Computed values

Task: estimate the MACE-MPA-0 (machine-learned potential) result for Li6CS in P-6m2.
Answer: incompressibility 45 GPa

Q: What does rev-vdW-DF2 give for SnGeSb4Te8 in P2/m (-0.75% uniaxial strain along [100])?
A: The d_max from Sb to its first coordination shell is 3.234 Å and the avg. transverse strain εT is 0.253 %.

Q: What does r2SCAN+D3(BJ) give for ruthenium(III) bromide in P63/mcm?
A: The density of electronic states g(E) within roughly 0.2 eV on either side of the Fermi level is 0.699 states/eV per atom.

Q: What does PBEsol give for Fe2CoPd in Cmmm (+2% biaxial strain in the (010) plane)?
A: The lattice constant a is 5.638 Å, the lattice parameter b is 12.52 Å, the c lattice constant is 2.755 Å, the calculated density is 9.464 g/cm^3, the mean distance to the closest neighbouring atom is 2.425 Å and the distance from iron to the closest atom in its first coordination shell is 2.266 Å.

Task: estimate the HSE06 result for CaMgSi in Pnma (+2.4% uniaxial strain along [001]) (remark: doubtful: the step to a band edge, which was taken from another method's bands, may not hold here).
Answer: calculated minimum direct band gap 0.491 eV
Experimentally, unstrained CaMgSi (Pnma) has a band gap of 0.26 eV (photoemission).

Q: What does rSCAN give for chromium sulfide bromide in Pmmn?
A: The largest atomic spin magnetic moment is 2.876 μ_B.
Measurements on it find an ordered moment of 3.09 μB (orthorhombic FeOCl-type, for Cr, 1.8 K, neutron powder diffraction).

Task: estimate the PET-OMat-S (machine-learned potential) result for PtCuSn2 in P-3m1.
Answer: Hill shear modulus 23.02 GPa, VRH Young's modulus 64.06 GPa, elastic stiffness constant C11 114.6 GPa, elastic stiffness constant C12 93.04 GPa, elastic stiffness constant C13 75.97 GPa and elastic stiffness constant C33 170.5 GPa

Task: estimate the PBEsol result for Al3P2As in I-4m2.
Answer: frequency of the lowest Γ-point optical mode (negative values denote imaginary frequencies) 101.8 cm⁻¹, relative permittivity εr (electronic contribution, averaged over directions) 8.716 and long-wavelength refractive index n∞ averaged over polarisation directions 2.952

Task: estimate the MS2 result for an ultrathin sheet of W2Mo2S5Se3 (remark: doubtful).
Answer: ionization potential 5.48 eV

Q: What does LDA give for PbMoSe4 in P3m1?
A: The average volume per atom is 22.5 Å3/atom.

Task: estimate the SevenNet-l3i5 (machine-learned potential) result for ordered GeS0.5Te0.5 in P4/mmm.
Answer: formation enthalpy -0.06 eV atom⁻¹

Task: estimate the PET-OMat-S (machine-learned potential) result for PtPdNi2 in R3m (remark: without LO-TO splitting).
Answer: top zone-centre optical mode 273 cm⁻¹

Task: estimate the PBE result for Ga3PAs2 in I-4m2 (remark: doubtful).
Answer: relative permittivity εr (electronic contribution, averaged over directions) 14.61 and long-wavelength refractive index n∞ averaged over polarisation directions 3.822

Q: What does MACE-MPA-0 (machine-learned potential) give for cadmium telluride in P63/mmc?
A: The incompressibility is 50 GPa.
Experiment gives CdTe (zincblende, F-43m) a bulk modulus of 42 GPa (powder, high-pressure XRD).

Task: estimate the PBEsol result for antiperovskite Co3SnC (no spin).
Answer: average volume per atom 10.9 Å3/atom

Task: estimate the PBE result for InFeO3 in R32 (+1.5% uniaxial strain along [0001]).
Answer: largest atomic spin magnetic moment 3.814 μ_B, energy relative to the unstrained structure 1.230 meV atom⁻¹ and uniaxial stress (tension positive) 2.440 GPa

Q: What does PBEsol give for HfWTi3C5 in R3m (-1.5% biaxial strain in the (0001) plane, other dimensions held)?
A: The density of electronic states g(E) within roughly 0.2 eV on either side of the Fermi level is 0.218 states/eV per atom, the energy relative to the unstrained structure is 10.56 meV atom⁻¹ and the direction-averaged in-plane stress σip (positive for tension) is -11.20 GPa.

Q: What does GFN1-xTB (tight binding) give for 21R-silicon carbide in R3m (+1% biaxial strain in the (0001) plane)?
A: The electron band mass is 0.59 m_0.
As measured, unstrained SiC (phase not stated) has an electron mass of 0.6 m_e (mean value).

Q: What does HSE06@PBE give for WSe3 in P4/mbm?
A: The calculated bandgap energy is 0.87 eV.

Q: What does PBE give for TaVSe5 in I4mm (at 3 GPa)?
A: The lattice constant a is 6.642 Å, the c lattice constant is 11.08 Å, the calculated density is 4.258 g/cm^3, the mean distance to the closest neighbouring atom is 2.316 Å, the distance from selenium to the closest atom in its first coordination shell is 2.249 Å and the d_max from Se to its first coordination shell is 2.448 Å.

Task: estimate the r2SCAN result for GeHfO4 in P63mc (P3m1 order with 100% unlike pairs).
Answer: calculated density 3.464 g/cm^3 and mean distance to the closest neighbouring atom 1.765 Å

Q: What does PBE give for BaSrTa2O6 in Amm2 (+0.8% uniaxial strain along [100])?
A: The calculated bandgap energy is 0.00 eV.

Task: estimate the PBE result for pyrite-type ruthenium disulfide.
Answer: calculated bandgap energy 0.51 eV
Measurements on it find a band gap of 1.3 eV (single crystal, optical).

Task: estimate the PBEsol result for ordered MgSe0.5S0.5 in P63mc.
Answer: average volume per atom 24.3 Å3/atom